Calculated properties

compound & symmetry & functional & remark & result & measured \\
\hline
Mn2IrO6 & P42/mnm & r2SCAN+U & - & maximum magnetic moment on an individual atom 2.94 μ_B; magnetization 0.65 T; absolute value of the spin polarization at E_F 100 %; ferromagnetic stabilization energy relative to the lowest competing magnetic order 31 meV per magnetic atom & - \\
Ca7ZrIrZn & Cmcm & r2SCAN & - & maximum magnetic moment on an individual atom 0.05 μ_B; magnetization 0.02 T; absolute value of the spin polarization at E_F 2 % & - \\
CuMgPtO4 & P2/m & r2SCAN+rVV10 & - & maximum magnetic moment on an individual atom 0.61 μ_B; magnetization 0.00 T; ferromagnetic stabilization energy relative to the lowest competing magnetic order -7.6 meV per magnetic atom & - \\
Ca2CuOsO6 & P-1 & r2SCAN+U & the magnetic order is undecided & maximum magnetic moment on an individual atom 0.84 μ_B; magnetization 0.10 T; absolute value of the spin polarization at E_F 100 %; ferromagnetic stabilization energy relative to the lowest competing magnetic order -75.7 meV per magnetic atom & - \\
ZnTaMo3O8 & P21 & r2SCAN+U & the magnetic order is undecided & maximum magnetic moment on an individual atom 1.62 μ_B; magnetization 0.00 T; ferromagnetic stabilization energy relative to the lowest competing magnetic order -122 meV per magnetic atom & - \\
Gd2AsO2 & P-1 & r2SCAN & - & maximum magnetic moment on an individual atom 6.84 μ_B; magnetization 0.00 T; ferromagnetic stabilization energy relative to the lowest competing magnetic order -7 meV per magnetic atom & - \\
WFeB & Pnma & r2SCAN & - & maximum magnetic moment on an individual atom 2.00 μ_B; magnetization 0.00 T; absolute value of the spin polarization at E_F 0.00 %; ferromagnetic stabilization energy relative to the lowest competing magnetic order -65 meV per magnetic atom & ordered moment = 0.8 μB (for Fe, 8 K, neutron powder diffraction) \\
V2MoO6 & P42/mnm & r2SCAN & - & maximum magnetic moment on an individual atom 1.22 μ_B; magnetization 0.50 T; ferromagnetic stabilization energy relative to the lowest competing magnetic order 30 meV per magnetic atom & - \\